Calculations on ordered Mg₀.₈Zn₀.₂Se in I4/m with revPBE yield a calculated widest gap near the Fermi level of 1.101 eV and a calculated gap between filled and empty levels of 1.101 eV.
Calculations on Bi substituting for Cd (site 1 of 2) in Mg2Cd3ZnTe6 in P2 (1 in 6) with HSE03 yield a calculated widest gap near the Fermi level of 0.895 eV, a calculated gap between filled and empty levels of 0.180 eV and a largest spin moment on one atom of 0.317 μB.
Calculations on a neutral Se vacancy in a sheet of Ge2SSe (32-atom cell) with revPBE yield a calculated widest gap near the Fermi level of 0.868 eV and a calculated gap between filled and empty levels of 0.868 eV.
Calculations on a neutral vacant H site in AlHSe₂ in Pnma (32 atoms per supercell) with PBE yield a calculated widest gap near the Fermi level of 2.207 eV and a calculated gap between filled and empty levels of 0.000 eV.
With HSE06@PBE, we obtain for As₂Te₃ in C2/m a calculated widest gap near the Fermi level of 0.700 eV. Experiment gives it a band gap of 1.0 eV (monoclinic, 0 K).
With HSE06@PBE, we obtain for substitutional Cd on the Mg site (next to 1 S and 3 Se) in Mg₃SSeTe in P3m1 (on 1 of 12 sublattice sites) a calculated widest gap near the Fermi level of 2.081 eV and a calculated gap between filled and empty levels of 2.081 eV.
With r2SCAN, we obtain for substitutional I on the S site in Be₃CdSSe₃ in R3m (on 1 of 4 sublattice sites) a calculated widest gap near the Fermi level of 3.001 eV and a calculated gap between filled and empty levels of 0.000 eV.
With PBE, we obtain for substitutional N on the C site (site 2 of 5) in CSi in P3m1 (on 1 of 20 sublattice sites) a calculated widest gap near the Fermi level of 1.156 eV and a calculated gap between filled and empty levels of 0.000 eV. In experiments on undoped CSi (4H, P63mc), the band gap is 3.2 eV (scanning tunnelling spectroscopy).
Calculations on neutral Si on the Ge site (site 4 of 6) in ordered Si₀.₅Ge₀.₅ in Cm (36 atoms per supercell) with HSE06 yield a calculated widest gap near the Fermi level of 1.109 eV and a calculated gap between filled and empty levels of 1.109 eV. In experiments on Si0.5Ge0.5 (alloy, amorphous), the optical gap is 1.43 eV (film, hydrogenated a-Si,Ge:H, about 50 at.% Ge, magnetron sputtered, Tauc plot).
Calculations on substitutional Sr on the Cs site in ordered Cs₀.₅K₀.₅F in P4/mmm (on 1 of 8 sublattice sites) with LDA yield a calculated widest gap near the Fermi level of 4.417 eV and a calculated gap between filled and empty levels of 0.000 eV.
With PBE, we obtain for Sn substituting for P in zinc-blende GaP in F-43m (1 in 16) a calculated widest gap near the Fermi level of 1.085 eV and a calculated gap between filled and empty levels of 0.000 eV. As measured, undoped GaP (sphalerite, F-43m) has a band gap of 2.24 eV (298 K).
With optB88-vdW, we obtain for ordered ZrGe₀.₅Si₀.₅O₄ in I4̄ a calculated widest gap near the Fermi level of 4.285 eV and a calculated gap between filled and empty levels of 4.285 eV.
With PBEsol+D3(BJ), we obtain for substitutional Ge on the Sb site in ordered Al₀.₇₅In₀.₂₅Sb in P4̄3m (25% Ge-doped) a calculated widest gap near the Fermi level of 0.697 eV and a calculated gap between filled and empty levels of 0.000 eV.
Calculations on GeN₄Si₂ in P2₁/m with GFN1-xTB (tight binding) yield a calculated widest gap near the Fermi level of 4.561 eV and a calculated gap between filled and empty levels of 4.561 eV.
Calculations on substitutional Sb on the Ge site (3-fold site) in Ge₂SeSnTe₂ in P3m1 (on 1 of 8 sublattice sites) with r2SCAN (remark: doubtful: the k-points may have missed a band edge, or a crossing of bands) yield a calculated widest gap near the Fermi level of 0.564 eV.
With PBE+D3(BJ), we obtain for neutral O at an interstitial site in ordered Al₀.₇₅In₀.₂₅N in Pm3̄m (32 atoms per supercell) a calculated widest gap near the Fermi level of 2.456 eV and a calculated gap between filled and empty levels of 2.456 eV.
Calculations on a neutral S-on-Te antisite in Cd2TeS in P-4m2 (32-atom cell) with PBEsol yield a calculated widest gap near the Fermi level of 0.423 eV and a calculated gap between filled and empty levels of 0.423 eV.
With r2SCAN, we obtain for Bi substituting for Te in BeTe in F-43m (1 in 16) a calculated widest gap near the Fermi level of 1.998 eV and a calculated gap between filled and empty levels of 0.000 eV. When undoped BeTe (F-43m) is measured, the band gap is 2.8 eV.
Calculations on layered hexagonal AlN with vdW-DF2 yield a calculated widest gap near the Fermi level of 4.184 eV and a calculated gap between filled and empty levels of 4.184 eV. In experiments on AlN (phase not stated), the band gap is 6.2 eV (298 K, second group's measurement, ±0.1 eV, optical absorption).
With PBEsol, we obtain for In substituting for Ti (site 1 of 2) in HfTi3O8 in C222 (1 in 9) a calculated widest gap near the Fermi level of 2.114 eV and a calculated gap between filled and empty levels of 0.230 eV.
With PBEsol, we obtain for Cu₂O in P4₂/nnm (-1.5% biaxial strain in the (001) plane) a calculated widest gap near the Fermi level of 0.536 eV and a calculated gap between filled and empty levels of 0.536 eV. In the lab, unstrained Cu2O (phase not stated) shows a band gap of 2.17 eV (cubic).
With HSEsol, we obtain for scheelite-type MoO₄Pb a calculated widest gap near the Fermi level of 3.754 eV and a calculated gap between filled and empty levels of 3.754 eV.
Calculations on neutral Sb on the Al site (next to 1 As and 3 Sb) in ordered AlP₀.₃₇₅As₀.₂₅Sb₀.₃₇₅ in P3m1 (48 atoms per supercell) with HSEsol yield a calculated widest gap near the Fermi level of 1.016 eV and a calculated gap between filled and empty levels of 1.016 eV.
With r²SCAN0, we obtain for a neutral Hf vacancy in HfZrSe4 in I-4m2 (30-atom cell) (remark: doubtful: the moment doesn't fit the electron count, so bands are partly filled on this k-mesh) a calculated widest gap near the Fermi level of 0.575 eV, a calculated gap between filled and empty levels of 0.000 eV, a net spin moment of the cell of 1 μB and a largest spin moment on one atom of 0.214 μB.